First-principles data

1. CO2 in P6222: HSE03 calculated minimum direct band gap 8.320 eV
2. ordered Sn<sub>0.25</sub>Si<sub>0.25</sub>Ge<sub>0.5</sub> in P3m1, #156, +3% biaxial strain parallel to (0001), zero out-of-plane strain: PET-OMAD-S (machine-learned potential) ΔE vs. the undeformed cell 18.60 meV atom⁻¹, mean in-plane stress σ<sub>∥</sub> (positive = tensile) 3.747 GPa
3. In<sub>3</sub>PAsSb in Imm2, #44, biaxial ε<sub>∥</sub> = +1.5%, (100) plane: AM05 ΔE vs. the undeformed cell 4.154 meV atom⁻¹, mean in-plane stress σ<sub>∥</sub> (positive = tensile) 1.464 GPa
4. HfCoSi in F-43m, #216, in the unit cell of VCoSi: r2SCAN electronic density of states near the Fermi level (within about 0.2 eV) 0.950 states/eV per atom, Fermi-surface average of v<sub>F</sub> 2.150 10⁵ m/s, spin polarization around the Fermi energy -44.27 %, largest local spin magnetic moment μ<sub>spin</sub> 0.436 μB
5. B<sub>6</sub>As (boron subarsenide) in R-3m, #166: r2SCAN crystal density 3.590 g/cm3, mean NN distance 1.786 Å, lattice parameter along the a axis 6.135 Å, unit-cell parameter c 11.90 Å, average of the 3 shortest interatomic distances from the As site 1.998 Å; vs measured: density = 3.58 g/cm³ (rhombohedral), a = 6.135, c = 11.894 Å (rhombohedral, alpha-boron related, hexagonal setting, powder X-ray diffraction)
6. ordered Zr<sub>0.125</sub>Ti<sub>0.875</sub>Co in I4/mmm, #139: PBE atomic volume 13.6 Å³/atom
7. In<sub>4</sub>Ga<sub>2</sub>Se<sub>5</sub>S, 2D sheet, in-plane ε<sub>xx</sub> = ε<sub>yy</sub> = -1.5%: PBEsol (remark: doubtful) ionisation energy 6.07 eV
8. ordered CdSe<sub>0.5</sub>Te<sub>0.5</sub> in R3m, #160, biaxial ε<sub>∥</sub> = +1%, (0001) plane: PBEsol atomic volume 31.5 Å³/atom
9. Pb2BiNbO6 in Amm2, -3% biaxial strain in the (010) plane, other dimensions held: PBE electron effective mass 0.59 mₑ
10. AuCu3-type YIn<sub>3</sub>: PBEsol Voigt-Reuss-Hill Poisson ratio ν<sub>VRH</sub> 0.294, polycrystalline longitudinal sound velocity 3.723 km s⁻¹, v<sub>t</sub> (polycrystal) 2.010 km s⁻¹, θ<sub>D</sub>^el 232.0 K
11. WMoTe4 in P-6m2, +1.6% uniaxial strain along [1-100]: rev-vdW-DF2 calculated energy gap 0.71 eV
12. 4H-SiC in P63mc, +2.4% biaxial strain in the (0001) plane: Tersoff (force field) atomic volume 10.8 Å³/atom; vs measured: unstrained SiC (R3m): volume = 10.34 Å³/atom (diffraction)